Simulation summary

Calculations on a sheet of Ge2SeTe (Pmc21) (2 layers) with optB88-vdW (remark: doubtful: the cells may differ in a second way, such as a distortion that only some of them made, so their differences needn't come from the stated change) yield an electron affinity (EA) of 3.69 eV. With PBEsol, we obtain for the (11-20) surface of Bi2Te3-type In2Te3 (R-3m) (8.6 Å film) a VBM depth below vacuum of 4.93 eV. With LDA, we obtain for 1T-SnSe2 (P-3m1) an atomic volume of 24.6 Å^3/atom. As measured, SnSe2 (P-3m1) has a volume of 25.74 Å³/atom (diffraction). With PBE, we obtain for the (001) surface of IrPd2NiGe2 (P-4m2) (6.4 Å film) an average nearest-neighbor distance of 2.572 Å, a distance between the top and bottom atomic planes of the slab of 4.315 Å and a shortest interatomic distance of 2.519 Å.